DFT results

We ran DFT-PBEsol on Sn-site Ge in intermetallic Au$_{7}$AgIn$_{2}$Sn$_{2}$ (C2/m) (1-in-4 replacement) and found that its lattice constant a is 5.528 Å, its lattice constant b is 5.527 Å, its lattice constant c is 17.21 Å, its mean distance from the doped site to its 5 nearest neighbours is 2.777 Å and its change in volume per atom is -1.070 %. When Bi substituting for Ti (site 2 of 2) in TiAl3 (I4/mmm) (12.5% Bi) is calculated with DFT-r2SCAN, the lattice constant a is 3.886 Å, the lattice constant c is 34.43 Å, the mean distance from the doped site to its 12 nearest neighbours is 3.092 Å and the change in volume per atom is 4.199 %. We ran DFT-HSE06 on Te substituting for I (site 2 of 2) in K2ScTlI6 (R3) (1 in 24) and found that its lattice constant a is 8.538 Å, its lattice constant c is 21.94 Å, its mean distance from the doped site to its nearest neighbour is 2.870 Å and its change in volume per atom is 0.010 %. When intermetallic MnFeAl$_{2}$ (Fm-3m) is calculated with DFT-PBEsol, the lattice constant a is 5.769 Å, the density is 5.699 g/cm³, the mean distance to the nearest neighbour is 2.498 Å and the shortest distance between two atoms is 2.498 Å. When intermetallic Rh$_{5}$Cu (P4/mmm) is calculated with DFT-r2SCAN, the lattice constant a is 2.690 Å, the lattice constant c is 11.12 Å, the density is 11.93 g/cm³, the mean distance to the nearest neighbour is 2.642 Å and the shortest distance between two atoms is 2.616 Å. We ran DFT-r2SCAN on dinickel germanide (Ni$_{2}$Ge) (P6$_{3}$/mmc) and found that its lattice constant a is 3.978 Å and its lattice constant c is 5.037 Å. Experimentally, it has a = 3.95, c = 5.04 Å (NiAs type). We ran DFT-r2SCAN on the titanium ruthenium silicide TiRu$_{2}$Si (Fm-3m) and found that its lattice constant a is 5.960 Å, its density is 8.725 g/cm³, its mean distance to the nearest neighbour is 2.581 Å and its shortest distance between two atoms is 2.581 Å. In experiments on it, a = 5.96 Å (L2_1, powder, XRD Rietveld refinement). We ran r2SCAN+D3(BJ) on Pt-site In (next to 6 Se) in PtSeTe (C2/m) (doped with 12.5% indium) and found that its lattice constant a is 12.51 Å, its lattice constant b is 3.920 Å, its lattice constant c is 12.43 Å, its mean distance from the doped site to its 6 nearest neighbours is 2.729 Å and its change in volume per atom is 1.421 %. We ran DFT-r2SCAN on O-site H (site 4 of 6) in magnesium oxide (MgO) (P3m1) (1-in-24 replacement) and found that its lattice constant a is 3.280 Å, its lattice constant c is 15.46 Å, its mean distance from the doped site to its 4 nearest neighbours is 2.122 Å and its change in volume per atom is 1.337 %. We ran DFT-r2SCAN on intermetallic Ti$_{7}$Al (Fm-3m) and found that its lattice constant a is 8.166 Å. We ran DFT-HSE06 on Ga substituting for Si in γ-Y2Si2O7 (P21/c) (1 in 8) and found that its lattice constant a is 4.754 Å, its lattice constant b is 10.89 Å, its lattice constant c is 5.600 Å, its mean distance from the doped site to its 4 nearest neighbours is 1.816 Å and its change in volume per atom is 1.622 %. We ran DFT-r2SCAN on Fe-site Ni in intermetallic FePd$_{7}$ (Fm-3m) (1-in-4 replacement) and found that its lattice constant a is 7.768 Å, its mean distance from the doped site to its 12 nearest neighbours is 2.753 Å and its change in volume per atom is -0.279 %. We ran DFT-HSE06 on AgAlS2 (P3m1) and found that its lattice constant a is 3.515 Å, its lattice constant c is 6.852 Å, its density is 4.507 g/cm³, its mean distance to the nearest neighbour is 2.411 Å and its mean distance from Al to its 6 nearest neighbours is 2.417 Å. Experiment gives it a = 3.5, c = 6.84 Å (diffraction). Experiment gives AgAlS2 (chalcopyrite, I-42d) a density of 3.94 g/cm³. When Bi substituting for W (site 1 of 4) in W2Se3Te (Pmm2) (1 in 8) is calculated with r2SCAN+rVV10, the lattice constant a is 3.471 Å, the lattice constant b is 13.32 Å, the lattice constant c is 6.005 Å, the mean distance from the doped site to its 6 nearest neighbours is 2.760 Å and the change in volume per atom is 5.272 %. When beryllium oxide (BeO) (P6$_{3}$/m) is calculated with DFT-HSE06, the lattice constant a is 6.380 Å and the lattice constant c is 2.742 Å. We ran DFT-r2SCAN on intermetallic Pt$_{2}$Ni$_{5}$Ga$_{2}$ (C2/m) and found that its lattice constant a is 11.11 Å, its lattice constant b is 3.581 Å, its lattice constant c is 5.842 Å, its density is 12.40 g/cm³, its mean distance to the nearest neighbour is 2.493 Å and its β of the conventional cell is 108.5 °. We ran DFT-r2SCAN on InAlPSb (R3m) and found that its lattice constant a is 4.235 Å and its lattice constant c is 42.22 Å. We ran DFT-r2SCAN on Sn-site Al (next to 3 S and 3 Te) in Pb$_{4}$Sn$_{2}$S$_{3}$Te$_{3}$ (P3m1) (1-in-6 replacement) and found that its lattice constant a is 4.398 Å, its lattice constant c is 21.27 Å, its mean distance from the doped site to its 6 nearest neighbours is 2.729 Å and its change in volume per atom is -0.396 %. We ran DFT-r2SCAN on intermetallic AgAl$_{6}$ (R-3m) and found that its lattice constant a is 2.864 Å and its lattice constant c is 47.65 Å. We ran DFT-r2SCAN on P-site Si in KMoPO$_{5}$Cl (P4/nmm) (1-in-4 replacement) and found that its lattice constant a is 6.452 Å, its lattice constant c is 7.343 Å, its mean distance from the doped site to its 4 nearest neighbours is 1.622 Å and its change in volume per atom is -0.105 %. We ran DFT-HSE06 on CsYCdBr6 (P312) and found that its lattice constant a is 7.284 Å, its lattice constant c is 8.147 Å, its density is 3.609 g/cm³, its mean distance to the nearest neighbour is 2.898 Å and its shortest distance between two atoms is 2.799 Å. We ran DFT-r2SCAN on the titanium tin carbide Ti$_{3}$SnC (P4/mbm) and found that its lattice constant a is 5.936 Å, its lattice constant c is 4.298 Å, its density is 6.017 g/cm³, its mean distance to the nearest neighbour is 2.268 Å and its shortest distance between two atoms is 2.109 Å. When intermetallic V$_{2}$Bi (I4/mmm) is calculated with DFT-r2SCAN, the lattice constant a is 4.172 Å, the lattice constant c is 12.82 Å, the density is 9.255 g/cm³, the mean distance to the nearest neighbour is 2.637 Å and the mean distance from V to its 4 nearest neighbours is 2.518 Å. When Ti-site Ta in Li$_{2}$TiTeO$_{6}$ (R3) (1-in-4 replacement) is calculated with DFT-r2SCAN, the lattice constant a is 5.077 Å, the lattice constant c is 13.49 Å, the mean distance from the doped site to its 6 nearest neighbours is 1.978 Å and the change in volume per atom is 1.974 %.